Calculated properties

triclinic Pb7S2Te5 in P-1, #2; r2SCAN meta-GGA; cell length a 4.508 Å; b-axis length 10.07 Å; unit cell dimension c 11.04 Å
RbLiZnS2 in F222; HSE06 hybrid DFT; cell length a 4.003 Å; unit cell dimension c 13.69 Å; crystallographic density Dx 3.361 g/cm³; average nearest-neighbor distance ⟨dNN⟩ 2.623 Å; Zn–neighbour distance averaged over the 4 closest atoms 2.399 Å
monoclinic In2Ga3Al2N7 in Cm, #8; r2SCAN meta-GGA; cell length a 10.81 Å; b-axis length 3.244 Å; unit cell dimension c 9.757 Å
tetragonal TaVPd6 in P4/mmm, #123, titanium at the vanadium position, 1 out of 4; DFT (PBEsol); cell length a 5.501 Å; unit cell dimension c 3.881 Å; mean distance between the dopant and its 12 nearest neighbours 2.741 Å; volume change per atom 0.271 %
Ag3CuAl2 in P4mm; r2SCAN meta-GGA; cell length a 2.967 Å; unit cell dimension c 10.58 Å; crystallographic density Dx 7.866 g/cm³; average nearest-neighbor distance ⟨dNN⟩ 2.668 Å; shortest interatomic distance 2.501 Å
monoclinic HgZn7SeTe7 in Pm, #6, bismuth at the tellurium position (site 3 of 7), 1 out of 14; r2SCAN meta-GGA; cell length a 7.427 Å; b-axis length 4.319 Å; unit cell dimension c 14.31 Å; mean distance between the dopant and its 4 nearest neighbours 2.702 Å; volume change per atom 0.140 %
Ga3PAsSb in Pm; r2SCAN meta-GGA; cell length a 5.724 Å; b-axis length 4.067 Å; unit cell dimension c 12.23 Å
trigonal La3Pt9ZnB2 in P-3m1, #164, nitrogen at the boron position, 1 out of 4; r2SCAN meta-GGA; cell length a 5.810 Å; unit cell dimension c 9.334 Å; mean distance between the dopant and its 6 nearest neighbours 2.207 Å; volume change per atom 0.293 %
orthorhombic Ba2MgAg3Zn4 in C222, #21, aluminum at the zinc position (site 1 of 3), 1 out of 12; DFT (PBEsol); cell length a 6.280 Å; b-axis length 6.344 Å; unit cell dimension c 11.48 Å; mean distance between the dopant and its 4 nearest neighbours 2.645 Å; volume change per atom 0.115 %
A-type Y2O3 in P-3m1, #164, rhodium at the yttrium position, 1 out of 12; DFT (PBEsol); cell length a 3.603 Å; unit cell dimension c 5.789 Å; mean distance between the dopant and its 7 nearest neighbours 2.287 Å; volume change per atom -1.779 %
trigonal RbLiCrO4 in P31c, #159; r2SCAN meta-GGA; cell length a 5.362 Å; unit cell dimension c 9.182 Å [experimental value: a = 5.402, c = 9.175 Å (single crystal, 293 K, single-crystal X-ray diffraction)]
tetragonal Al2PAs in P-4m2, #115, tellurium at the arsenic position, 1 out of 8; r2SCAN meta-GGA; cell length a 3.966 Å; unit cell dimension c 11.14 Å; mean distance between the dopant and its 4 nearest neighbours 2.687 Å; volume change per atom 1.191 %
tetragonal Pt4Ni8Al11Ga in I4/mmm, #139; r2SCAN meta-GGA; cell length a 5.810 Å; unit cell dimension c 17.98 Å
CrGaSe3 in P-1, Al substituting for Ga, 1 in 6; r2SCAN+rVV10; cell length a 3.727 Å; b-axis length 6.285 Å; unit cell dimension c 10.11 Å; mean distance between the dopant and its 4 nearest neighbours 2.388 Å; volume change per atom 0.080 %
tetragonal La2Pd4AgSi3 in P-4m2, #115, antimony at the silicon position (4-fold site), 1 out of 12; r2SCAN meta-GGA; cell length a 4.348 Å; unit cell dimension c 10.19 Å; mean distance between the dopant and its 4 nearest neighbours 2.806 Å; volume change per atom 1.218 %
tetragonal CaPdAl6 in P4/mmm, #123, copper at the palladium position, 1 out of 4; r2SCAN meta-GGA; cell length a 4.209 Å; unit cell dimension c 8.643 Å; mean distance between the dopant and its 8 nearest neighbours 2.516 Å; volume change per atom -0.801 %
hexagonal Zr2Co3Al in P6_3/mmc, #194, platinum at the cobalt position, 16.7% Pt doping; r2SCAN meta-GGA; cell length a 5.120 Å; unit cell dimension c 7.737 Å; mean distance between the dopant and its 12 nearest neighbours 2.742 Å; volume change per atom 3.607 %
SrHfO3 in Pnma, Ba substituting for Sr, 1 in 8; r2SCAN meta-GGA; cell length a 5.810 Å; b-axis length 8.188 Å; unit cell dimension c 5.796 Å; mean distance between the dopant and its 8 nearest neighbours 2.808 Å; volume change per atom 0.974 %
orthorhombic Sr3Pd in Cmcm, #63, barium at the strontium position (14-fold site), 1 out of 18; r2SCAN meta-GGA; cell length a 4.292 Å; b-axis length 14.19 Å; unit cell dimension c 10.50 Å; mean distance between the dopant and its 2 nearest neighbours 3.122 Å; volume change per atom 0.990 %
orthorhombic CaV2O5 in Pmmn, #59; HSE06 hybrid DFT (remark: not the ground state); cell length a 3.570 Å; b-axis length 11.31 Å; unit cell dimension c 5.031 Å [experimental value: a = 3.6 Å (X-ray diffraction, on the paper's own axes)]
monoclinic GaAl6P6Sb in Cm, #8, mercury at the aluminum position (site 4 of 6), 1 out of 18; r2SCAN meta-GGA; cell length a 6.783 Å; b-axis length 3.916 Å; unit cell dimension c 22.95 Å; mean distance between the dopant and its 4 nearest neighbours 2.642 Å; volume change per atom 0.325 %
Mg2Sc2Ir4B in I4/mmm, Al substituting for Mg, 1 in 8; r2SCAN meta-GGA; cell length a 6.004 Å; unit cell dimension c 7.533 Å; mean separation between the doped site and its nearest neighbour (NN) 2.247 Å; volume change per atom -0.490 %
monoclinic Cd4ZnSeTe4 in Cm, #8; r2SCAN meta-GGA; cell length a 14.94 Å; b-axis length 4.509 Å; unit cell dimension c 11.04 Å; lattice angle β of the conventional cell 119.3 degrees
orthorhombic FeSeO4 in Pmn2_1, #31; HSE06 hybrid DFT (remark: not the ground state); cell length a 6.113 Å; b-axis length 4.989 Å; unit cell dimension c 4.853 Å; crystallographic density Dx 4.461 g/cm³; average nearest-neighbor distance ⟨dNN⟩ 1.708 Å; shortest interatomic distance 1.613 Å
B20 PdAl, vanadium at the palladium position, 3.12% V doping; r2SCAN meta-GGA; cell length a 4.871 Å; mean distance between the dopant and its 13 nearest neighbours 2.805 Å; volume change per atom 0.437 %
tetragonal RuSn2 in I4/mcm, #140, gold at the tin position, 1 out of 16; r2SCAN meta-GGA; cell length a 6.353 Å; unit cell dimension c 5.792 Å; mean distance between the dopant and its 15 nearest neighbours 3.214 Å; volume change per atom -0.517 %
monoclinic Pb8S5SeTe2 in P2/m, #10; r2SCAN meta-GGA; cell length a 7.525 Å; b-axis length 4.347 Å; unit cell dimension c 14.40 Å
monoclinic BiAt in C2/m, #12; r2SCAN+D3(BJ); cell length a 15.07 Å; b-axis length 4.428 Å; unit cell dimension c 10.75 Å
orthorhombic Ba3SiCl2 in Immm, #71, selenium at the chlorine position, 1 out of 10; r2SCAN meta-GGA; cell length a 4.788 Å; b-axis length 6.547 Å; unit cell dimension c 14.00 Å; mean distance between the dopant and its 6 nearest neighbours 3.296 Å; volume change per atom 0.187 %
triclinic GaAl4PAs4 in P1, #1; r2SCAN meta-GGA; cell length a 3.984 Å; b-axis length 5.632 Å; unit cell dimension c 10.54 Å
trigonal InGeO3 in P-31m, #162; r2SCAN meta-GGA; cell length a 5.327 Å; unit cell dimension c 5.961 Å
ZnS in P3m1, Bi substituting for S (site 7 of 8), 1 in 24; r2SCAN meta-GGA; cell length a 3.823 Å; unit cell dimension c 25.22 Å; mean distance between the dopant and its 4 nearest neighbours 2.614 Å; volume change per atom 2.099 %